{"compound": "orthorhombic CdZnSnO4", "space_group": "No. 26", "system": "at 16 GPa", "method": "DFT (PBE)", "density [g/cm³]": 7.630, "mean nearest-neighbor separation [angstrom]": 2.072, "smallest first-neighbour distance of cadmium [angstrom]": 2.177, "largest Cd–ligand distance in the first coordination shell [angstrom]": 2.418, "volume change [%]": -16.77}
{"compound": "orthorhombic perovskite CsEuBr3", "space_group": "Pnma", "method": "PBE+U", "theoretical lowest unoccupied minus highest occupied band energy on the Brillouin-zone sampling grid (can exceed the band gap, 0 if smaller than 0.1 eV) [eV]": 2.89}
{"compound": "monoclinic CuGaSiO4", "space_group": "No. 9", "method": "HSE06+D4", "theoretical E_g [eV]": 1.73}
{"compound": "monoclinic Nb2TaPdSi4", "space_group": "No. 6", "method": "PET-OMat-S (machine-learned potential)", "E_f [eV per atom]": -0.38}
{"compound": "monoclinic YLuTa2O8", "space_group": "No. 3", "method": "SCAN", "remark": "doubtful: it includes the strain energy of another functional's geometry", "E_f [eV per atom]": -3.58}
{"compound": "wurtzite aluminum nitride", "system": "-1.6% equibiaxial strain in (0001)", "method": "SevenNet-l3i5 (machine-learned potential)", "lowest q = 0 optical phonon frequency ν_opt (minus sign if imaginary) [cm-1]": 230.5}
{"compound": "trigonal NbSi5C6", "space_group": "No. 156", "method": "r²SCAN+rVV10", "mean atomic volume [Å³/atom]": 10.9}
{"compound": "hexagonal TaReS4", "space_group": "No. 187", "system": "constrained to the TaReSe4 lattice", "method": "r2SCAN meta-GGA", "density of states within about 0.2 eV of the Fermi energy [states/eV per atom]": 0.633}
{"compound": "Rb2AgSbCl6", "space_group": "Fm-3m", "system": "-1.2% biaxial strain in the (111) plane", "method": "r2SCAN meta-GGA", "CBM effective mass [m_0]": 0.36}
{"compound": "AlB4P5", "space_group": "R3m", "method": "DFT (PBE)", "remark": "doubtful: it includes the strain energy of another functional's geometry", "E_f [eV per atom]": -0.33}
{"compound": "trigonal In3NPAs", "space_group": "No. 156", "method": "PET-MAD-S 1.6 (machine-learned potential)", "lowest q = 0 optical phonon frequency ν_opt (minus sign if imaginary) [cm-1]": 42.05}
{"compound": "cubic perovskite AlBiO3", "system": "at 10 GPa", "method": "DFT (PBE)", "remark": "doubtful", "harmonic mean of the directional hole effective masses [m_0]": 1.218}
{"compound": "zinc-blende mercury selenide", "method": "WC", "longitudinal sound velocity v_l (polycrystalline) [km s⁻¹]": 2.956, "v_t (polycrystal) [km s⁻¹]": 1.317, "Debye temperature Θ_D from the average sound velocity [K]": 143.9, "experiment": "Debye temperature 151 K"}
{"compound": "orthorhombic BaSrZr2O6", "space_group": "No. 38", "system": "uniaxial strain ∥ [001]: +1%", "method": "DFT (PBEsol)", "largest Sr–ligand distance in the first coordination shell [angstrom]": 3.296, "average strain perpendicular to the loading direction [%]": -0.262}
{"compound": "gamma-silicon nitride", "space_group": "No. 227", "system": "-0.5% equibiaxial strain in (001)", "method": "DFT (PBEsol)", "mean atomic volume [Å³/atom]": 8.2, "experiment": "unstrained Si3N4 (P63/m): volume 10.40 Å³/atom (295 K, diffraction)"}
{"compound": "hexagonal Cs5NaSe3", "space_group": "No. 189", "method": "PET-OMAD-S (machine-learned potential)", "remark": "without LO-TO splitting", "maximum zone-center phonon frequency (no LO-TO splitting) [cm-1]": 226}
{"compound": "HfPdS4", "space_group": "P2/m", "method": "rVV10", "bulk modulus [GPa]": 41}
{"compound": "monoclinic Ga2AlN2Sb", "space_group": "No. 8", "method": "DFT (PBE)", "density [g/cm³]": 5.513, "mean nearest-neighbor separation [angstrom]": 2.096, "lattice parameter along the a axis [angstrom]": 12.67, "b [angstrom]": 3.210, "lattice parameter c [angstrom]": 5.067, "angle between the a and c axes of the conventional cell [deg]": 112.4}
{"compound": "orthorhombic Zn4SSe2Te", "space_group": "No. 25", "method": "HSE03", "theoretical E_g [eV]": 1.98}
{"compound": "alpha-beryllium chloride", "system": "+3.6% equibiaxial strain in (001)", "method": "PET-OMat-S+D3(BJ) (machine-learned potential)", "E_strain [meV/atom]": 2.922, "average of the two in-plane principal stresses (tension taken as positive) [GPa]": 0.525}
{"compound": "tetragonal IrCuAl2", "space_group": "No. 123", "system": "at 2 GPa", "method": "LAK", "density of states within about 0.2 eV of the Fermi energy [states/eV per atom]": 0.253, "mean Fermi speed [10⁵ m/s]": 7.022}
{"compound": "tetragonal lead titanate", "space_group": "No. 99", "system": "-2% equibiaxial strain in (110)", "method": "mBJ", "theoretical E_g (direct) [eV]": 3.608}
{"compound": "half-Heusler ErNiSb", "space_group": "No. 216", "method": "DFT-LDA", "E_f [eV per atom]": -0.85}
{"compound": "orthorhombic Li2VSe2", "space_group": "No. 42", "system": "+1% equibiaxial strain in (001)", "method": "DFT (PBEsol)", "magnetic moment [μB per atom]": 0.60}